Task: estimate the HSE06 hybrid DFT result for VLi3Se4 (#215).
Answer: theoretical smallest direct gap 2.72 eV and theoretical band gap with SOC 2.43 eV

Q: What does HSE06 hybrid DFT give for BaCa2Zn3Te2O12 (I41/acd)?
A: The theoretical smallest direct gap is 3.96 eV.

Task: estimate the r2SCAN+U result for FeGa(AsO4)2 (C2).
Answer: theoretical smallest direct gap 3.68 eV and theoretical band gap with SOC 3.28 eV

Task: estimate the HSE06 hybrid DFT result for SnZr2O5 (#45).
Answer: theoretical smallest direct gap 3.55 eV and D_calc 5.84 g/cm3

Task: estimate the HSE06 hybrid DFT result for Al2InScO6 (#164).
Answer: theoretical smallest direct gap 4.85 eV

Q: What does HSE06 hybrid DFT give for PtGeS (P213)?
A: The theoretical smallest direct gap is 1.94 eV and the theoretical band gap with SOC is 1.55 eV.

Task: estimate the HSE06 hybrid DFT result for Gd2CaO4 (#227).
Answer: theoretical smallest direct gap 5.49 eV

Task: estimate the HSE06 hybrid DFT result for ZnSiAs2 (#33).
Answer: theoretical smallest direct gap 1.87 eV and theoretical band gap with SOC 1.61 eV
Experiment gives ZnSiAs2 (chalcopyrite, I-42d) a smallest direct gap of 2.13 eV (300 K, A transition, pseudodirect material) and a band gap of 1.74 eV (300 K).

Q: What does HSE06 hybrid DFT give for ZnSe2O5 (#60)?
A: The theoretical smallest direct gap is 4.40 eV and the theoretical band gap with SOC is 4.40 eV.

Task: estimate the HSE06 hybrid DFT result for Cs7SbTe2 (Cmc21).
Answer: theoretical smallest direct gap 0.50 eV and theoretical band gap with SOC 0.34 eV

Q: What does HSE06 hybrid DFT give for FeSbO4 (I41md)?
A: The theoretical smallest direct gap is 3.13 eV, the D_calc is 6.08 g/cm3 and the formation energy with respect to competing phases is -72 meV/atom.
Measurements on FeSbO4 (rutile, P42/mnm) find a density of 6 g/cm³ (powder).

Q: What does HSE06 hybrid DFT give for Ta4Ca5O15 (#150)?
A: The theoretical smallest direct gap is 5.28 eV.

Task: estimate the HSE06 hybrid DFT result for KYTe2 (R-3m).
Answer: theoretical smallest direct gap 3.02 eV

Task: estimate the HSE06 hybrid DFT result for CdCaO2 (#227).
Answer: theoretical smallest direct gap 3.94 eV, theoretical band gap with SOC 3.41 eV, D_calc 5.74 g/cm3 and formation energy with respect to competing phases 4 meV/atom
In experiments on Cd0.5Ca0.5O (alloy, Fm-3m), the optical gap is 2.83 eV.

Q: What does HSEsol give for SbB3O6 (C2)?
A: The theoretical smallest direct gap is 5.79 eV, the theoretical band gap with SOC is 5.28 eV, the D_calc is 3.82 g/cm3 and the formation energy with respect to competing phases is -11 meV/atom.

Task: estimate the r2SCANh result for RbLiO2 (C2/m).
Answer: theoretical smallest direct gap 4.17 eV, theoretical band gap with SOC 4.17 eV and D_calc 3.68 g/cm3

Q: What does HSE06 hybrid DFT give for Ga4InSb5 (#36)?
A: The theoretical smallest direct gap is 0.61 eV, the theoretical band gap with SOC is 0.36 eV, the D_calc is 5.54 g/cm3 and the formation energy with respect to competing phases is 17 meV/atom.

Task: estimate the SCAN result for cubic V2MnO4.
Answer: theoretical smallest direct gap 0.73 eV

Q: What does HSE06 hybrid DFT give for LaSb3Se6 (#11)?
A: The theoretical smallest direct gap is 1.28 eV.

Task: estimate the HSE06 hybrid DFT result for AlInTl2P4 (#82).
Answer: theoretical smallest direct gap 1.12 eV and theoretical band gap with SOC 1.09 eV

Task: estimate the HSE06 hybrid DFT result for RuBiBa2O6 (#194).
Answer: theoretical smallest direct gap 0.87 eV

Q: What does HSEsol give for Ba4SrH4(CN2)3 (#127)?
A: The theoretical smallest direct gap is 3.08 eV, the theoretical band gap with SOC is 3.08 eV, the D_calc is 4.24 g/cm3 and the formation energy with respect to competing phases is 24 meV/atom.

Task: estimate the HSE06 hybrid DFT result for SnMgN2 (#227).
Answer: theoretical smallest direct gap 3.44 eV and theoretical band gap with SOC 3.20 eV
Measurements on SnMgN2 (alloy, Fm-3m) find a band gap of 2.3 eV.

Task: estimate the HSE06 hybrid DFT result for NaTl2BaB3O9 (#146).
Answer: theoretical smallest direct gap 2.41 eV